Calculated properties

| formula | symmetry | system | method | volume [Å³ per atom] | measured |
|---|---|---|---|---|---|
| tetragonal LaRu2GeP | I4mm, #107 | +1% (001) biaxial strain | r2SCAN+D3(BJ)-ATM | 18 | - |
| trigonal RbKPtF6 | P312, #149 | - | r2SCAN+SOC | 20 | - |
| rhombohedral Ba2LaBiO6 | R-3, #148 | - | SCAN0 | 17 | - |
| wurtzite BeO | P63mc | +1% uniaxial strain along [1-100] | Tersoff (force field) | 7 | unstrained BeO (P63mc): volume = 6.90 Å³/atom (diffraction) |
| ZnSbP | I212121 | - | r2SCAN+SOC | 23 | - |
| tetragonal HfNb2N | P4/nmm, #129 | - | DFT-PBEsol | 15 | - |
| wurtzite AlN | P63mc | -1.2% biaxial strain in the (10-10) plane | MEAM (force field) | 10 | unstrained AlN (P63mc): volume = 10.43 Å³/atom (diffraction) |
| cubic Ca2NiPd | Fm-3m, #225 | - | DFT (LDA) | 19 | - |